DFT results

RhCuAl2 [Pmm2, #25], Ag incorporated on the Cu sublattice (site 1 of 3), 1 in 6 / r²SCAN / lattice constant a: 2.984 Å / lattice constant b: 6.019 Å / lattice constant c: 8.906 Å / mean distance from the doped site to its 8 nearest neighbours: 2.660 Å / change in volume per atom: 1.928 %
Ga2AlPAs2 [P3m1, #156], neutral missing Al atom, 24-atom cell, from the pure elements / LDA (remark: doubtful: it includes the strain energy of another functional's geometry) / formation energy: 3.89 eV
AsSbSeTe2 [R3m, #160] / PBE+D3(BJ) / volume: 27.5 Å³ per atom
Bi2Sb2S3Te3 (010) surface [Cm, #8], 4.1 Å film / HSE06@PBE / ionization potential: 5.38 eV
zinc-blende ZnTe (110) surface, 6.6 Å film / PBE / ionization potential: 5.25 eV [expt.: ionisation energy = 5.76 eV ((110) face)]
SnGeSi14 [P-42m], neutral Cu interstitial, 32-atom cell, from the pure elements / MACE-MPA-0 (machine-learned potential) / formation energy: 1.07 eV
Ge4S7Se [R3m, #160], neutral missing Ge atom (next to 6 S), 24-atom cell / PBE (remark: doubtful: the moment doesn't fit the electron count, so bands are partly filled on this k-mesh) / net spin moment of the cell: 1.665 μB / largest spin moment on one atom: 0.164 μB
orthorhombic TlI, ultrathin sheet, 2 layers / HSE06@PBE / calculated smallest direct gap: 2.933 eV [expt.: bulk TlI (Cmcm): band gap = 2.87 eV (single crystal, 2 K, polarised reflectance)]
TiCrC2 [R-3m, #166], neutral Cr-on-Ti antisite, 28-atom cell, from the pure elements / PET-OMat-S (machine-learned potential) / formation energy: 2.08 eV
PdPtTe2 [R3m, #160] / PBE+D3(BJ) / lattice constant a: 3.983 Å / lattice constant c: 19.40 Å
LiO [P-62m, #189], neutral interstitial Li, 36-atom cell / SCAN / net spin moment of the cell: 1 μB / largest spin moment on one atom: 0.194 μB
K2PtF6 [P-3m1], O substituting for F, 16.7% O / PBEsol (remark: doubtful) / calculated widest gap near the Fermi level: 1.304 eV
Zr3GeO8 [I-42m, #121], neutral missing Zr atom (4-fold site), 24-atom cell, from the pure elements / SCAN (remark: doubtful: it includes the strain energy of another functional's geometry) / formation energy: 17.02 eV
GaAl2N3 [P3m1, #156], neutral missing N atom (site 3 of 6), 48-atom cell, from the pure elements / MACE-MPA-0 (machine-learned potential) / formation energy: 4.74 eV
FeF2 (001) surface [P4_2/mnm, #136], 7.1 Å film / PBE (remark: not the ground state) / largest spin moment on one atom: 3.730 μB / density of states within about 0.2 eV of the Fermi level: 0.351 states/eV per atom / spin polarisation near the Fermi level: -100 %
Zr2TiSnN4Cl4 [Fmm2], sheet, 2 layers / PBE+D3(BJ) / mean distance to the nearest neighbour: 2.202 Å / height between the outermost atoms: 13.62 Å / mean spacing of the layers: 8.046 Å